DFT results

compound; space group; functional; remark; result; lab value
Ti2MnFe; #225; r²SCAN; the magnetic order is undecided; "largest atomic moment 2.65 μB; magnetisation 0.40 T; size of the spin polarisation at Fermi level 46 %"; -
CrWS4; #187; r2SCAN+rVV10; -; "largest atomic moment 1.65 μB; magnetisation 0.00 T; size of the spin polarisation at Fermi level 0.00 %; lead of parallel spins over the best other order -170 meV per magnetic atom"; -
ScCm7Mo6O30; #148; r2SCAN+U; -; "largest atomic moment 6.55 μB; magnetisation 0.00 T; lead of parallel spins over the best other order -4 meV per magnetic atom"; -
CoRuN2; #122; r²SCAN; -; "largest atomic moment 0.96 μB; magnetisation 0.19 T; size of the spin polarisation at Fermi level 19 %; lead of parallel spins over the best other order 14 meV per magnetic atom"; -
Na2CuTiO4; #15; r2SCAN+U; -; "largest atomic moment 0.68 μB; magnetisation 0.00 T; lead of parallel spins over the best other order -7 meV per magnetic atom"; -
AmO; #225; r²SCAN; the magnetic order is undecided; "largest atomic moment 6.02 μB; magnetisation 0.00 T; size of the spin polarisation at Fermi level 0.00 %; lead of parallel spins over the best other order -3 meV per magnetic atom"; -
tetragonal Fe2B; I4/mcm; r²SCAN; -; "largest atomic moment 2.45 μB; magnetisation 1.97 T; size of the spin polarisation at Fermi level 58 %; lead of parallel spins over the best other order 164 meV per magnetic atom"; ordered moment 1.9 μB (tetragonal CuAl2-type, for Fe), saturation magnetisation 1.51 T (293 K)
KNaRuOsO6; #148; r2SCAN+rVV10; -; "largest atomic moment 0.78 μB; magnetisation 0.00 T; lead of parallel spins over the best other order -40 meV per magnetic atom"; -
MgV2N3; #194; r²SCAN; the magnetic order is undecided; "largest atomic moment 0.23 μB; magnetisation 0.15 T; size of the spin polarisation at Fermi level 62 %; lead of parallel spins over the best other order 1 meV per magnetic atom"; -
Ni2Cr2Ge2O9; #165; r2SCAN+U; -; "largest atomic moment 2.30 μB; magnetisation 0.00 T; lead of parallel spins over the best other order -86.7 meV per magnetic atom"; -
Zr4Nb3Pb; #229; r²SCAN; -; "largest atomic moment 0.50 μB; magnetisation 0.22 T; size of the spin polarisation at Fermi level 15 %; lead of parallel spins over the best other order 29 meV per magnetic atom"; -
KV6S8; P-6; r²SCAN; -; "largest atomic moment 1.85 μB; magnetisation 0.00 T; lead of parallel spins over the best other order -169 meV per magnetic atom"; -